According to optPBE-vdW, V3Ge [P4/mmm] has an atomic volume of 13.6 Å³ per atom. Measurements on V3Ge (Pm-3n) find a volume of 13.48 Å³/atom (diffraction).
According to PET-OMAD-S (machine-learned potential), In4As3Bi [#38] has an atomic volume of 30.5 Å³ per atom.
According to r2SCANh, In2Ga2PSb3 [P3m1] has an atomic volume of 29.2 Å³ per atom.
According to HSE06, Ag4Cu [#71] has an atomic volume of 16.7 Å³ per atom.
At the PBEsol level, ordered Cd0.75Zn0.25Se [#160] shows an atomic volume of 26.6 Å³ per atom.
At the r2SCAN+D4 level, ε-InSe [P-6m2] (at 2 GPa) shows an atomic volume of 28.0 Å³ per atom.
At the r2SCAN level, In2GaAlP4 [Pm] (-1% uniaxial strain along [010]) shows an atomic volume of 22.9 Å³ per atom.
At the r2SCAN level, Ca4CdAs [P4/mmm] shows an atomic volume of 32.4 Å³ per atom.
According to PBEsol, Sr2Ca2Ru4SiGe3 [#107] (biaxially strained by +1.6% in the (001) plane) has an atomic volume of 21.5 Å³ per atom.
At the r2SCAN+D3(BJ) level, PtS2O8 [#12] (remark: doubtful: it relaxed to a cell whose proportions differ from the given one's by over 8%) shows an atomic volume of 13.1 Å³ per atom.
According to AM05, K2InBr5 [#5] has an atomic volume of 42.1 Å³ per atom.
At the r2SCAN+D3(BJ) level, NbWS3Se [#156] shows an atomic volume of 19.3 Å³ per atom.